First-principles data

With AM05, we obtain for LaRhSi2 (space group R-3m) a cell volume per atom of 18.9 Å^3/atom. Calculations on Hg4Zn2S3Se3 (space group P3m1) with Stillinger-Weber (force field) yield a cell volume per atom of 24.8 Å^3/atom. Calculations on Ca2HgPb (space group Fm-3m) with MACE-MPA-0 (machine-learned potential) yield a cell volume per atom of 28.9 Å^3/atom. Calculations on TiNi5 (space group Cmmm) with hybrid DFT (HSE06) yield a cell volume per atom of 11.1 Å^3/atom. Calculations on SrCa2Ga2As4 (space group C2/m) with HISS yield a cell volume per atom of 26.6 Å^3/atom. With DFT-PBEsol, we obtain for NbAl7 (space group Fm-3m) a cell volume per atom of 16.0 Å^3/atom. With DFT-PBEsol, we obtain for AgGa2Si5 (space group C2/m) a cell volume per atom of 15.9 Å^3/atom. With BLYP, we obtain for Ta2Ti2Ru (space group I4/mmm) a cell volume per atom of 17.3 Å^3/atom. Calculations on Ca4N2HI (space group R-3m) with DFT (r2SCAN) yield a cell volume per atom of 19.3 Å^3/atom. With LAK, we obtain for ordered SnS0.5Se0.25Te0.25 (space group P4mm) a cell volume per atom of 30.9 Å^3/atom. Calculations on AsCl2Br (space group P1) with r2SCAN+D3(BJ) yield a cell volume per atom of 31.7 Å^3/atom. Calculations on CaTiPt2Al (space group I-4m2) with DFT-PBEsol yield a cell volume per atom of 18.9 Å^3/atom. Calculations on ZnHfF6 (space group R-3) with r2SCAN+D3(BJ) yield a cell volume per atom of 13.7 Å^3/atom. With DFT (LDA), we obtain for BiGaO3 (space group R3c) a cell volume per atom of 11.6 Å^3/atom. Calculations on ordered Zr0.5Hf0.5C (space group R3m) with WC yield a cell volume per atom of 15.9 Å^3/atom. With MACE-MPA-0 (machine-learned potential), we obtain for Mo7Rh (space group P4/mmm) a cell volume per atom of 15.5 Å^3/atom. Calculations on MgAl2Si2 (space group P-3m1) with DFT-PBEsol yield a cell volume per atom of 18.8 Å^3/atom. Calculations on Nb3CuAg (space group I4mm) with hybrid DFT (HSE06) yield a cell volume per atom of 16.7 Å^3/atom. With DFT (r2SCAN), we obtain for B5N3PAs (space group Imm2) (external pressure of 8 GPa) a cell volume per atom of 8.1 Å^3/atom. With Stillinger-Weber (force field), we obtain for ordered Cd0.75Zn0.25S0.25Te0.75 (space group R3m) a cell volume per atom of 30.1 Å^3/atom. With HSE12s, we obtain for CoSi (space group P2_1/c) a cell volume per atom of 10.2 Å^3/atom. Calculations on chalcopyrite ZnGeAs2 (-1% strain applied along the [100] axis) with PBEsol+D3(BJ) yield a cell volume per atom of 21.7 Å^3/atom. As measured, unstrained ZnGeAs2 (I-42d) has a volume of 22.40 Å³/atom (diffraction). With MACE-MPA-0 (machine-learned potential), we obtain for Sr4Ta2O9 (space group P63/m) a cell volume per atom of 16.2 Å^3/atom. With hybrid DFT (HSE06), we obtain for Ca2LaTaO6 (space group R-3) a cell volume per atom of 14.4 Å^3/atom.